Simulation summary

mercury telluride (HgTe) in F-43m, #216 was studied in PBE (remark: doubtful), where its shear modulus (VRH average) equals 10.39 GPa, its Hill-averaged Young's modulus equals 28.27 GPa, its elastic constant C11 equals 41.37 GPa, its elastic constant C12 equals 30.17 GPa, its elastic constant C44 equals 15.69 GPa and its Poisson's ratio from the Hill-averaged bulk and shear moduli equals 0.361. As measured, it has a shear modulus of 14.6 GPa (290 K, Hill average from single-crystal stiffnesses), a Young's modulus of 39.4 GPa (290 K, Hill average from single-crystal stiffnesses), a C11 of 54.8 GPa (zincblende, 290 K), a C12 of 38.1 GPa (zincblende, 290 K), a C44 of 21.1 GPa (single crystal) and a Poisson's ratio of 0.344 (isotropic average of measured elastic constants).
Ru2Co3Rh in P3m1, #156 was studied in PET-OMat-S (machine-learned potential), where its shear modulus (VRH average) equals 122.2 GPa, its Hill-averaged Young's modulus equals 305.2 GPa and its highest Γ-point phonon frequency of the simulation cell equals 252.6 cm-1.
Within PBE, K8LiAlP4 in C2/m, #12 is found to have a shear modulus (VRH average) of 6.94 GPa and a Hill-averaged Young's modulus of 17.92 GPa.
K4Ag2SbBi in Amm2, #38 was studied in PET-MAD-S 1.6 (machine-learned potential), where its shear modulus (VRH average) equals 7.51 GPa and its Hill-averaged Young's modulus equals 19.68 GPa.
Within PET-MAD-S 1.6 (machine-learned potential), MoW2O9 in Cmmm, #65 is found to have a shear modulus (VRH average) of 111.0 GPa, a Hill-averaged Young's modulus of 272.6 GPa, a highest Γ-point phonon frequency of the simulation cell of 930.0 cm-1, a Poisson's ratio from the Hill-averaged bulk and shear moduli of 0.229, a polycrystalline longitudinal elastic wave velocity v_l of 7.474 km/s and a transverse acoustic velocity v_T in polycrystalline form of 4.434 km/s.
Within MACE-MPA-0 (machine-learned potential), K4ZnPAs in R3m, #160 is found to have a shear modulus (VRH average) of 7.74 GPa, a Hill-averaged Young's modulus of 19.77 GPa, an elastic constant C11 of 27.33 GPa, an elastic constant C12 of 7.55 GPa, an elastic constant C13 of 7.35 GPa and an elastic constant C33 of 34.03 GPa.
Within PET-OMAD-S (machine-learned potential), Rh2SbSe8 in P-1, #2 is found to have a shear modulus (VRH average) of 31.09 GPa, a Hill-averaged Young's modulus of 78.87 GPa, a highest Γ-point phonon frequency of the simulation cell of 224.8 cm-1, a Poisson's ratio from the Hill-averaged bulk and shear moduli of 0.268, a polycrystalline longitudinal elastic wave velocity v_l of 3.776 km/s and a transverse acoustic velocity v_T in polycrystalline form of 2.124 km/s.
ZnSnCTe in R3m was studied in MACE-MPA-0 (machine-learned potential), where its shear modulus (VRH average) equals 14.67 GPa, its Hill-averaged Young's modulus equals 40.54 GPa, its elastic constant C11 equals 79.27 GPa, its elastic constant C12 equals 38.94 GPa, its elastic constant C13 equals 42.84 GPa and its elastic constant C33 equals 113.3 GPa.